crystal, space group, system, theory, remark, result, expt.
hexagonal lead(II) telluride, "P6_3/mmc, no. 194", -, HSE06, -, computed minimum direct band gap 1.544 eV, "PbTe (rocksalt, Fm-3m): smallest direct gap = 0.32 eV (300 K)"
CdI2-type silicon(IV) sulfide, "P-3m1, no. 164", -1.5% (0001) biaxial strain, HSE06+D3, without LO-TO splitting, maximum zone-center phonon frequency (no LO-TO splitting) 614 1/cm, "unstrained SiS2 (bulk chain structure of edge-sharing tetrahedra, Ibam): highest zone-centre phonon = 630 cm⁻¹ (Raman)"
tetragonal Y3Ir2Zn, "P4/mmm, no. 123", -, BLYP, doubtful, density of states within about 0.2 eV of the Fermi energy 0.613 states/eV per atom, -
tetragonal WPd4, "I4/mmm, no. 139", -, PBEsol+DMFT, -, computed band-gap energy 0.00 eV, -
tetragonal La6MnZnN2, "I4/mmm, no. 139", -, LDA, -, magnetic moment 0.34 μ_B/atom, -
MgSeO4, I-4, -, SevenNet-l3i5+D3(BJ) (machine-learned potential), -, isotropic shear modulus μ (Hill approximation) 5.79 GPa; Hill Young's modulus EH 14.66 GPa; elastic stiffness c11 22.88 GPa; elastic stiffness c12 -2.22 GPa; elastic stiffness c13 9.57 GPa; elastic stiffness c33 16.51 GPa, -
trigonal MoSiN2, "P3m1, no. 156", -, LDA, -, atomic volume 10.2 Å³ per atom, -
monoclinic Sr5Te4Se, "C2/m, no. 12", -, PBEsol, -, density 4.912 g cm⁻³; mean nearest-neighbour distance 3.221 Å; unit cell dimension a 15.31 Å; b 4.610 Å; c 11.31 Å; lattice parameter β (conventional cell) 119.5 degrees, -
tetragonal B2PAs, "P-4m2, no. 115", -, SOGGA11, doubtful, ⟨ε∞⟩ 10.10; static refractive index n(0) averaged over directions 3.178, -
rhombohedral Sc2SbAsO6, "R3m, no. 160", -, DSH, -, computed minimum direct band gap 6.309 eV, -
BaZnGe, P63/mmc, "+2.4% biaxial strain in the (0001) plane, other dimensions held", PBEsol, -, min. optical phonon freq. at Γ (imag. as negative) 60.96 1/cm, -
trigonal Ga2AlSb3, "P31m, no. 157", -, r²SCAN, without LO-TO splitting, maximum zone-center phonon frequency (no LO-TO splitting) 314 1/cm, -